Rh₃MnSc₂ (Cmmm, orthorhombic) was studied in PBEsol, where its magnetization M equals 0.73 μ_B/atom.

Within HSE06, InRu₂Ta (Fm-3m, cubic) (shear strain of +4.5% between the [110] and [001] directions) is found to have an E_strain of 14.49 meV/atom and a stress in shear of 6.534 GPa.

CoTaScSi₂ (C2/m, monoclinic) (P = 4 GPa) was studied in r2SCAN, where its cell length a equals 9.436 Å, its unit cell dimension b equals 3.848 Å, its lattice parameter c equals 9.037 Å, its D_calc equals 7.872 g/cm³, its avg. NN distance rNN equals 2.386 Å and its minimum first-shell coordination distance d_min of Co equals 2.203 Å.

Sn₃Zr₂Se₁₀ (C2/m, monoclinic) (-0.8% strain applied along the [010] axis) was studied in r2SCAN+D3(BJ), where its E_strain equals 0.595 meV/atom and its σ_uniaxial (tensile > 0) equals -0.882 GPa.

Within LDA, NbSrF₆ (Fm-3m, cubic) (-3.6% strain applied along the [110] axis) is found to have a theoretical band-gap energy of 0.00 eV.

Within PBEsol, Co2AgCu (R-3m) (spins up-up-down-down) (remark: doubtful) is found to have an energy referenced to the solution from a parallel initial spin alignment of 163.2 meV per Co atom.

Within r2SCAN, Ba₂Ca₂Zn₂AsPBi₂ (Cm, monoclinic) is found to have a volume per atom of 29.5 Å³ per atom.

Pb₂SiO₄ (Pnma, orthorhombic) (P = 7.5 GPa) was studied in SevenNet-0 (machine-learned potential), where its volume per atom equals 14.1 Å³ per atom. Experiment gives Pb2SiO4 (C2) at ambient pressure a volume of 16.01 Å³/atom (diffraction).

CsAgCdTe2 (I-4m2) was studied in PBEsol, where its lowest optical-branch frequency at the BZ center (negative for an imaginary mode) equals 23.41 cm⁻¹, its onset of the high-absorption region (α ≥ 10/μm) equals 2.372 eV, its R(589 nm) equals 29.86 %, its RI at 589 nm equals 3.372, its Im(ñ) at 589 nm equals 0.337 and its RI at 193 nm equals 1.117.

CoTi₂ (I4/mmm, tetragonal) (+2.4% uniaxial deformation along [110], cell otherwise fixed) was studied in PET-OMat-S (machine-learned potential), where its E_strain equals 5.317 meV/atom and its σ_uniaxial (tensile > 0) equals 4.925 GPa.

NiLiNa₂H₆ (Fm-3m, cubic) (P = 3 GPa) was studied in PBEsol, where its volume per atom equals 8.2 Å³ per atom.

Within LDA, Cd₄N₂Se (Cmcm, orthorhombic) (same cell size and shape as Ca₄N₂Se) is found to have a density of states within about 0.4 eV of the Fermi energy of 0.169 states/eV per atom.